First-principles data

Q: What does r2SCAN+rVV10 give for ScSb3Se6 (space group R-3m) (+1% biaxial strain in the (0001) plane, other dimensions held)?
A: The calculated E_gap is 0.17 eV.

When CdZn3O4 (alloy, P63mc) is measured, the band gap is 2.46 eV (film, near-band-edge luminescence).
Q: What does LDA (VWN) give for CdZn3O4 (space group R-3m) (+2% biaxial strain in the (0001) plane, other dimensions held)?
A: The calculated E_gap is 0.16 eV.

Q: What does DFT-PBEsol give for tetragonal Mn2HgGa intermetallic (space group P4/mmm) (lattice fixed to that of Mn2ZnGa)?
A: The calculated E_gap is 0.00 eV.

Task: estimate the HISS result for monoclinic Co2Fe2Ni3 intermetallic (space group Cm) (lattice fixed to that of Co2Pd2Ni3).
Answer: calculated E_gap 0.00 eV

Q: What does PBEsol+DMFT give for Fe3InSn2 (space group P6/mmm) (at 12 GPa)?
A: The calculated E_gap is 0.00 eV.

Q: What does PBE0 give for Ba2La2O5 (space group P21/c) (remark: doubtful: the step to a band edge, which was taken from another method's bands, may not hold here)?
A: The calculated E_gap is 6.04 eV.

Task: estimate the OFR2 result for trigonal CaYLi2Sn2 intermetallic (space group P-3m1).
Answer: calculated E_gap 0.00 eV

Q: What does DFT-HSE06 give for tetragonal Pb2HgSSe2 (space group I4mm)?
A: The calculated E_gap is 0.00 eV.

Task: estimate the mBEEF result for orthorhombic Ta3Hf2W3 intermetallic (space group Immm).
Answer: calculated E_gap 0.00 eV

Q: What does HSE06+D3(BJ) give for monoclinic SOI2 (space group P21/m)?
A: The calculated E_gap is 1.80 eV.

Q: What does DFT-r2SCAN give for trigonal Ge3Si2C (space group P3m1) (+2% equibiaxial strain in (10-10))?
A: The calculated E_gap is 0.00 eV.

Task: estimate the r2SCAN0 result for La2FeAlO6 (space group C2/m).
Answer: calculated E_gap 5.02 eV